Simulation summary

Compound; Space group; System; Functional; Remark; Result; measured
SnSiO₄; Cmmm, no. 65; -; DFT-r2SCAN; -; volume 9.9 Å³/atom; -
GaAl₂Sb₃; P3m1, no. 156; neutral Ga_{Al} (site 2 of 2), 24-site supercell; HSE06@PBE; -; "calculated widest gap near the Fermi level 1.114 eV; calculated gap between filled and empty levels 1.114 eV"; -
SnGe; F-43m; (110) surface, 6.5 Å film, hydrogen-capped; DFT-PBEsol; -; calculated band gap 0.92 eV; -
As₂Se₃; -; freestanding sheet; RPBE+D3; -; electron affinity 3.66 eV; -
L12 Fe₃Ni(111) surface; -; 4.0 Å thick film; vdW-DF; -; "density of states within about 0.2 eV of the Fermi level 1.117 states/eV per atom; spin polarisation near the Fermi level -73.81 %; largest spin moment on one atom 2.687 μB"; -
PdNiGe(100) surface; Pmn2₁, no. 31; 7.8 Å thick film; DFT-PBE; -; work function 4.77 eV; -
Al4SnO8; C2/m; neutral O vacancy (next to 4 Al), 39-atom cell; r2SCAN+D3(BJ); -; "calculated widest gap near the Fermi level 2.650 eV; calculated gap between filled and empty levels 2.650 eV"; -
RbYCdAs₂; Cmc2₁, no. 36; -; PET-MAD-S 1.6 (machine-learned potential); -; volume 27.6 Å³/atom; -
Zn₅CdS₂Se₄; R3, no. 146; -; DFT-PBE; doubtful: it includes the strain energy of another functional's geometry; formation energy -0.69 eV/atom; -
InGa₃Te₄; P3m1, no. 156; Cl_{Te} (site 2 of 4), 25% Cl substitution; PBE+rVV10L; doubtful: the moment doesn't fit the electron count, so bands are partly filled on this k-mesh; "net spin moment of the cell 0.732 μB; largest spin moment on one atom 0.166 μB"; -
Ge4Te3Se; -; sheet; vdW-DF-cx; -; ionization energy 4.44 eV; -
GeBi₂Te₄; R3m, no. 160; freestanding sheet, thickness 1 layer; DFT (LDA); -; calculated smallest direct gap 0.538 eV; bulk GeBi2Te4 (R-3m): band gap 0.2 eV (0 K)
MgZnO₂(010) surface; Cmmm, no. 65; 11.7 Å thick film; DFT-PBEsol; -; surface energy 3.23 J/m2; -
BiSb₃SeTe₅; Cm, no. 8; neutral V_{Sb} (site 3 of 3), 30-atom supercell, elemental reference states; PBE+D3(BJ); -; formation energy 1.82 eV; -
Nb2W2MoS10; Cm; -; r2SCAN+D3(BJ); -; formation energy -1.12 eV/atom; -
GaAlAs₂; P3m1, no. 156; neutral V_{As} (site 5 of 6), 36-atom supercell, elemental reference states; DFT-PBE; doubtful; formation energy 3.06 eV; -
Ba₃ZrHf₂O₉; P4/mmm, no. 123; neutral V_{Ba} (site 1 of 2), 30-atom supercell, elemental reference states; DFT-PBE; doubtful: it includes the strain energy of another functional's geometry; formation energy 8.26 eV; -
tetragonal LaC2; I4/mmm; Ce substituting for La, 1 in 8; DFT-PBE; doubtful; density of states within about 0.4 eV of the Fermi level 0.621 states/eV per atom; -
Ba₂RuSnO₆; Fm3̄m, no. 225; -; DFT-PBE; doubtful; "density of states within about 0.4 eV of the Fermi level 0.372 states/eV per atom; spin polarisation near the Fermi level -69.79 %"; -
tetragonal FeS; -; freestanding sheet, thickness 1 layer; rVV10; -; calculated band gap 0.00 eV; bulk FeS (phase not stated): band gap 0.1 eV
hexagonal perovskite CsMgCl₃(112̄0) surface; -; 14.9 Å thick film; PBE+D4; -; ionization energy 6.77 eV; -
Ag₄GeCS₆(010) surface; Cm, no. 8; 17.7 Å thick film; DFT-HSE06; -; calculated band gap 1.62 eV; -
HfTa₂NbC₄(010) surface; C2/m, no. 12; 4.8 Å thick film; DFT-r2SCAN; -; calculated band gap 0.00 eV; -
Cs2GeI6; Fm-3m; (111) surface, 19.6 Å film; DFT-r2SCAN; -; calculated band gap 0.00 eV; -
In₃Ga₃P₄As₂; P3m1, no. 156; Se_{As} (next to 4 In), sublattice concentration 1/6; PBE+D3; -; calculated gap between filled and empty levels 0.000 eV; -
6H-ZnS; P63mc; (10-10) surface, 10.9 Å film; LAK; -; electron affinity 3.78 eV; ZnS (phase not stated): electron affinity 3.9 eV (300 K)
ZrTiGeSi3; C2; -; DFT-PBE; doubtful: it includes the strain energy of another functional's geometry; formation energy -0.48 eV/atom; -
Sn₂GeSiO₈; I4̄, no. 82; neutral Ge_{Sn} (4-fold site), 24-site supercell; DFT-PBEsol; -; "mean outward shift of the defect site's first shell of neighbours -0.160 Å; largest shift of a host atom 0.228 Å"; -
Fe₂Ni₃; C2/m, no. 12; -; DFT (LDA); -; net magnetic moment 1.38 μB/atom; Fe0.4Ni0.6 (alloy, Fm-3m): saturation moment per atom 1.5 μB (magnetisation)
fergusonite YNbO₄(010) surface; C2/c, no. 15; 10.9 Å thick film; HSE06@PBE; -; electron affinity 2.79 eV; -
NbMo₂(0001) surface; P3̄m1, no. 164; 11.2 Å thick film; rVV10; -; density of states within about 0.2 eV of the Fermi level 0.907 states/eV per atom; -
TaNbN; P4/nmm, no. 129; -; MACE-MPA-0 (machine-learned potential); -; volume 13.2 Å³/atom; -